Computed values

tetragonal PbRuO<sub>4</sub> (P-42<sub>1</sub>m), (100) plane strained biaxially by -2%
functional: PBEsol
volume: 12.2 A^3/atom

orthorhombic AuSe<sub>2</sub>NbO<sub>7</sub> (Cmcm)
functional: vdW-DF-cx
formation energy per atom: -1.11 eV/atom

monoclinic InAu<sub>7</sub>O<sub>4</sub> (C2/m), (100) plane strained biaxially by +3%
functional: TPSS
remark: doubtful
hole conductivity effective mass (directional harmonic mean): 1.321 m₀

Ir, under 4.5 GPa pressure
functional: PBE
lattice parameter a: 3.857 angstrom
theoretical density: 22.25 g/cc
mean distance to the closest neighbouring atom: 2.728 angstrom
minimum distance from Ir to its nearest neighbors: 2.728 angstrom
maximum distance from Ir to its first-shell neighbors: 2.728 angstrom
ΔV/V<sub>0</sub>: -1.242 %
experimental value: Ir (fcc, Fm-3m) at ambient pressure: a = 3.839 Å (293 K), density 22.5 g/cm³ (293 K)

rhombohedral AgCu<sub>3</sub>Se<sub>2</sub> (R-3m)
functional: PET-MAD-S 1.6 (machine-learned potential)
volume: 17.1 A^3/atom

rhombohedral Hf<sub>3</sub>Si<sub>3</sub>N<sub>8</sub> (R3), shear strain of +3.38% between the [0001] and [1-100] directions
functional: PBEsol
remark: doubtful
electron effective mass m*: 1.01 m₀

rocksalt ScN (Fm-3m)
functional: LDA
volume: 10.9 A^3/atom
experimental value: volume 10.94 Å³/atom (diffraction)

cubic CoCuAl (F-43m)
functional: PET-OMat-S (machine-learned potential)
bulk modulus K: 120 GPa

tetragonal BaRu<sub>2</sub>P<sub>2</sub> (I4/mmm)
functional: r²SCAN
volume: 20.1 A^3/atom

Hg4SSe2Te (Amm2)
functional: PET-OMAD-S (machine-learned potential)
volume: 29.4 A^3/atom

monoclinic ordered Si<sub>0.5</sub>Sn<sub>0.5</sub> (Cm)
functional: PBE
lattice parameter a: 14.14 angstrom
b: 4.239 angstrom
lattice parameter c: 6.070 angstrom
theoretical density: 4.433 g/cc
mean distance to the closest neighbouring atom: 2.509 angstrom
angle between the a and c axes of the conventional cell: 114.9 °

tetragonal ordered Mg<sub>0.2</sub>Zn<sub>0.8</sub>S (I-4m2)
functional: LDA
electron effective mass m*: 0.17 m₀